First-principles data

| compound | space group | system | expt. | theory | remark | result |
|---|---|---|---|---|---|---|
| CuAu-ordered In0.5Ga0.5P | - | +1.5% uniaxial strain along [110] | - | PBEsol | - | average lateral strain -0.490 % |
| As2Zn3 | Pn-3m | - | - | PBEsol | doubtful | density of states within about 0.2 eV of the Fermi energy 0.170 states/eV per atom |
| ordered Ge0.125Si0.875 | R3 | +0.8% biaxial strain in the (0001) plane | - | PBEsol | - | elastic strain energy 1.401 meV per atom; ⟨σ∥⟩ (tension positive) 1.493 GPa |
| BaGeF4 | P4/nmm | - | - | LDA | - | hole conductivity effective mass (directional harmonic mean) 2.058 mₑ |
| Cd4Hg2S3Se3 | P-3m1 | - | - | RPBE | doubtful: it includes the strain energy of another functional's geometry | ΔEf -0.34 eV per atom |
| LiNbO3 | Pna21 | - | LiNbO3 (trigonal, R3c): density 4.64 g/cm³ (X-ray density) | PBEsol | - | a-axis length 5.380 angstrom; cell parameter along the b axis 5.138 angstrom; c-axis lattice parameter 7.604 angstrom; density 4.671 g/cm^3; nearest-neighbor distance averaged over all atoms 1.914 angstrom; shortest Li nearest-neighbour distance 1.984 angstrom |
| CuFI2V | P2/m | on the lattice of VCuBr2F | - | LDA | - | magnetic moment 0.00 μ_B/atom |
| ordered Ba0.5Ca0.5HfO3 | P4/mmm | on the lattice of BaSrHf2O6 | - | r2SCAN | doubtful | hole conductivity effective mass (directional harmonic mean) 1.321 mₑ |
| Nb3CrN4 | Imm2 | at 12 GPa | - | optB86b-vdW | - | DOS at the Fermi level 0.352 states/eV per atom |
| CuAlTe2 | - | sheet | - | PBEsol | - | ionization potential (IP) 4.51 eV |
| double perovskite Ba2CaMoO6 | - | - | volume 14.71 Å³/atom (diffraction) | revTPSS | - | volume 14.9 Å3/atom |
| Au4In6Rb | P-6m2 | - | - | SevenNet-l3i5 (machine-learned potential) | - | ΔEf -0.28 eV per atom |